| formula | symmetry | case | method | result | experiment |
|---|---|---|---|---|---|
| CsCl-type LaMg | - | - | rVV10 | volume 31.1 Å³ per atom | volume 31.05 Å³/atom (diffraction) |
| matlockite-type BiOI | - | - | vdW-DF-cx | lattice constant a 3.993 Å; lattice constant c 9.114 Å | a = 3.996 Å (powder) |
| B3 BeTe | - | geometry optimized at the r²SCAN-D4 level | DFT-r2SCAN | electronic permittivity 6.90 | electronic permittivity 6.9 |
| YbPO4 | I41/amd | - | PBE0 | lattice constant a 6.844 Å; lattice constant c 5.967 Å | a = 6.824, c = 5.98 Å (zircon) |